DFT (r2SCAN) predicts that NaInO$_{2}$ (R$\bar{3}$m, no. 166) has an E$_{f}$ of -1.87 eV atom⁻¹.

DFT (r2SCAN) gives Sc$_{3}$Be$_{8}$P$_{8}$ (P$\bar{3}$m1, no. 164) a magnetic moment of 0.00 Bohr magnetons per atom.

r²SCAN+rVV10 with independent particles and HSE06's gap, at long wavelengths gives W2PSe4Cl3 (R3) a static birefringence Δn (IPA) of 0.536 and a zero-frequency IPA refractive index n(0) of 2.71.

r²SCAN, of the electrons alone, at long wavelengths gives perovskite LaYO$_{3}$ a refractive index n of 2.061 and a birefringence Δn of 0.062.

In the lab, GaN (wurtzite, P63mc) shows a density of 6.15 g/cm³ and a cohesive energy of 203 kcal/mol. r²SCAN+rVV10 predicts that 4H-GaN has a mass per unit volume of 6.15 g/cm³, a formation energy with respect to competing phases of -686 meV per atom and an atomization energy per atom of 4.62 eV atom⁻¹.

phonons alone in PBEsol, at 300 K predicts that AuIn (P63/mmc) has an electron MFP at 300 K of 9.7 nm.

the Bethe-Salpeter equation (on r²SCAN's bands) predicts that CeTiO$_{4}$ (I4$_{1}$/amd, no. 141) has a S$_{1}$ exciton binding energy (BSE) of 0.639 eV, an energy separation from S$_{1}$ to the first bright excitonic state of 8 meV, a total oscillator strength of the first bright excitonic transition of 1.63 per nm³, a f$_{osc}$ (first bright exciton, optimal polarization) of 2.4 per nm³ and an E(S$_{1}$) − E(T$_{1}$) of 44.1 meV.

DFT (r2SCAN) gives eta-Ta$_{2}$N$_{3}$ a mass per unit volume of 13.49 g/cm³, a formation energy with respect to competing phases of 55 meV per atom, an atomization energy per atom of 7.29 eV atom⁻¹ and an electronic density of states at the Fermi level N(E$_{F}$) of 0.258 per eV per atom.

r²SCAN+rVV10 gives HfCl$_{2}$F$_{2}$ (P2/c, no. 13) (remark: without LO-TO splitting) a highest-frequency Γ mode without LO–TO splitting of 518 1/cm.

r²SCAN+rVV10 gives Cs$_{3}$(NO$_{3}$)I$_{2}$ (P2$_{1}$/m, no. 11) a magnetic moment of 0.00 Bohr magnetons per atom.

hybrid DFT (HSE06) gives Cu$_{3}$TaTeSe$_{3}$ (R3m, no. 160) a calculated band gap of 2.13 eV.

DFT (r2SCAN) predicts that NaTl$_{3}$ (P6/mmm, no. 191) has a magnetic moment of 0.00 Bohr magnetons per atom.

DFT (r2SCAN) gives RbK7ZnSn (P3m1) a 300 K resistivity of 8-nm-wide square nanowires calculated with the r²SCAN functional of 24.0 μΩ·cm.

DFT (r2SCAN) gives orthorhombic PtSi (Pnma) a 58.4 nm reflectivity calculated with time-dependent DFT of 17.1 %, a 30.4 nm reflectivity calculated with time-dependent DFT of 1.19 %, a 1/α at 58.4 nm (TDDFT) of 8.7 nm and a 1/α at 30.4 nm (TDDFT) of 16.0 nm.

Experimentally, NaFeO2 (R-3m) has a saturation moment per atom of 1.25 μB (in a saturating field, pulsed-field magnetization to 25 T). DFT (r2SCAN) gives O3-NaFeO$_{2}$ a magnetic moment of 0.00 Bohr magnetons per atom.

r²SCAN, Reuss's bound at 300 K predicts that CaPb$_{3}$Te$_{4}$ (Pm$\bar{3}$m, no. 221) has a B$_{R}$ (300 K, r2SCAN) of 39 GPa.

r²SCAN+rVV10 gives LiAu$_{2}$I$_{3}$ (Fmmm, no. 69) (remark: without LO-TO splitting) a highest-frequency Γ mode without LO–TO splitting of 207 1/cm.

r²SCAN+rVV10 gives CoSe2Cl2 (P2/m) a photon-energy span of the hyperbolic band of 1.09 eV, a CIELAB chroma of 5, a perceptual lightness L* of 63, a colour coordinate a* of 1, a b* color value (+ yellow, − blue) of 5 and a minimum principal-axis plasma energy ħω_p,min of 0.13 eV.

r²SCAN+rVV10 predicts that PdPt$_{2}$S$_{6}$ (P3m1, no. 156) has a formation energy with respect to competing phases of 35 meV per atom.

r²SCAN+rVV10 gives MgAl$_{2}$Te$_{4}$ (R$\bar{3}$m, no. 166) a mass per unit volume of 4.51 g/cm³, a formation energy with respect to competing phases of 33 meV per atom and an atomization energy per atom of 3.42 eV atom⁻¹.

DFT (r2SCAN) predicts that Li$_{2}$MgCd$_{3}$ (Cmmm, no. 65) has an E$_{f}$ of -0.21 eV atom⁻¹.

phonons alone in r²SCAN, at 300 K predicts that Li$_{2}$Pt$_{2}$H$_{3}$ (Cmmm, no. 65) has a r2SCAN electron mean free path at 300 K of 24.7 nm.

DFT (r2SCAN) gives CsSnIBr2 (P4/mbm) a volume per atom of 41.4 Å3/atom.

r²SCAN+rVV10 gives VO$_{2}$F (P2$_{1}$, no. 4) a calculated band gap of 1.72 eV.